Simulation summary

* MoNiAg2Al6 (Amm2), at 3 GPa: r2SCAN volume per atom 14.6 A^3/atom
* rock-salt InAs, P = 1 GPa: HSE06 volume per atom 22.5 A^3/atom [measured: InAs (F-43m) at ambient pressure: volume 27.79 Å³/atom (diffraction)]
* Ni6CoSi7 (P4/mmm): r²SCAN+rVV10 DOS within ~0.4 eV of EF 0.335 states/eV per atom
* Pb2Sn2STe3 (P4/mmm): WC volume per atom 31.1 A^3/atom
* CaAgAl4Ge2 (R-3m): r2SCAN theoretical density 4.091 g/cm3, nearest-neighbor distance averaged over all atoms 2.633 Å, cell parameter a 4.182 Å, lattice constant c 32.25 Å, mean distance between the silver site and the 8 closest atoms 2.597 Å
* NbP (Pnma): HISS DOS within ~0.4 eV of EF 0.335 states/eV per atom
* CoNi3 (I4/mmm): r2SCAN lowest q = 0 optical phonon frequency ν_opt (minus sign if imaginary) 205.1 cm^-1
* C18H14O2S2 (P-1), P = 4 GPa: r²SCAN+rVV10 (remark: doubtful) hole conductivity effective mass (directional harmonic mean) 1.220 m_0
* CoCu3 (Pm-3m), moments aligned in the same direction: HSE06 net magnetization 0.46 Bohr magnetons per atom
* CoMn (Pnma): r2SCAN volume per atom 10.1 A^3/atom
* CaTiH4 (R-3m): HSE06 (remark: without LO-TO splitting) highest Γ-point phonon frequency 1503 cm^-1
* GeF4 (C2/c): LDA volume per atom 12.0 A^3/atom [measured: GeF4 (I-43m): volume 16.50 Å³/atom (diffraction)]
* Hf2N2Se (Immm): PBEsol onset of the high-absorption region (α ≥ 10/μm) 2.930 eV, spectral reflectance at 589 nm 27.93 %, refractive index at a wavelength of 589 nm 3.233, extinction coefficient κ (λ = 589 nm) 0.164, extinction coefficient κ (λ = 193 nm) 1.536, lowest q = 0 optical phonon frequency ν_opt (minus sign if imaginary) 47.25 cm^-1
* Sc2GeTe (P3m1), P3m1 order with 38% unlike pairs: MACE-MPA-0 (machine-learned potential) ΔHf -0.94 eV/atom
* Mo4CrAlN2 (P-6m2): MACE-MPA-0 (machine-learned potential) (remark: doubtful: it relaxed to a cell whose proportions differ from the given one's by over 8%; without LO-TO splitting) highest Γ-point phonon frequency 429 cm^-1
* Sn2TeO5 (P-421c): LAK electron effective mass m* 2.03 m_0
* Xe (Im-3m): WC electron effective mass m* 0.46 m_0
* NpOs2Si2 (I4/mmm): LDA net magnetization 0.64 Bohr magnetons per atom
* Li2MgZnN2 (R3m): PET-OMat-S (machine-learned potential) ΔHf -0.51 eV/atom
* LaCu4In (Cmmm), at the lattice parameters of LaPd4In: r2SCAN spectral reflectance at 589 nm 57.06 %, refractive index at a wavelength of 589 nm 1.763, extinction coefficient κ (λ = 589 nm) 2.965, refractive index at a wavelength of 193 nm 0.961, extinction coefficient κ (λ = 193 nm) 1.774
* Ti2CoAu (P4/mmm): PBEsol+SOC DOS within ~0.2 eV of EF 1.341 states/eV per atom, largest local spin magnetic moment μ_spin 0.708 μB, maximum on-site orbital magnetic moment (absolute value) 0.032 μB
* AlB2-type NbB2, shear strain of +1.5% between the [11-20] and [0001] directions: LDA DOS within ~0.2 eV of EF 0.350 states/eV per atom, average electron speed at the Fermi level 8.117 10⁵ m/s
* double perovskite Ba2FeMoO6 (Fm-3m): HSE06 (remark: doubtful) net magnetization 0.40 Bohr magnetons per atom [measured: saturation moment per atom 0.37 μB (polycrystal, 8 K, SQUID magnetometry)]
* CrAsS4, atomically thin sheet, at the lattice parameters of CrPS4: LDA largest local spin magnetic moment μ_spin 2.985 μB